Compound & Symmetry & Functional & Result & measured \\
\hline
defect chalcopyrite zinc gallium selenide & - & HSE & formation energy -0.77 eV per atom & - \\
karelianite (vanadium sesquioxide) & - & r²SCAN & cohesive energy 6.23 eV per atom & cohesive energy = 6.21 eV per atom (heats of formation) \\
chalcopyrite copper indium telluride & - & r²SCAN+D3 & volume 29.8 Å³ per atom & volume = 29.33 Å³/atom (diffraction) \\
RbTi$_{2}$(PO$_{4}$)$_{3}$ & R$\bar{3}$c & revPBE+D3 & formation energy -2.45 eV per atom & - \\